First-principles data

NaSbF₆ (sodium hexafluoroantimonate) in Fm3̄m by r2SCAN -> atomic volume 18.0 Å^3/atom [observed: volume 17.13 Å³/atom (diffraction)]
Tl2CdGeSe4 in I-42m by r2SCAN+rVV10 -> magnetic moment 0.00 μB/atom
Zr₂TlC (zirconium thallium carbide) in P6₃/mmc by PBEsol -> ρ_max/ρ_min over crystal directions 5.97, smallest principal value of the phonon-limited resistivity tensor at 300 K 10.11 μΩ cm, resistivity of a square wire of width 8 nm at 300 K 21.4 μΩ cm, Drude relaxation time at 300 K 24.3 fs, DFT-PBEsol intraband plasma frequency 3.79 eV, ρ_ph(77 K) from Ziman's resistivity formula 1.96 μΩ cm
CuYSe₂ in P3m1 by r2SCAN -> ρ 5.58 g cm⁻³, decomposition energy (negative if stable) 12 meV atom⁻¹, cohesion energy 4.69 eV atom⁻¹ [observed: CuYSe2 (trigonal, P-3): density 5.57 g/cm³ (X-ray)]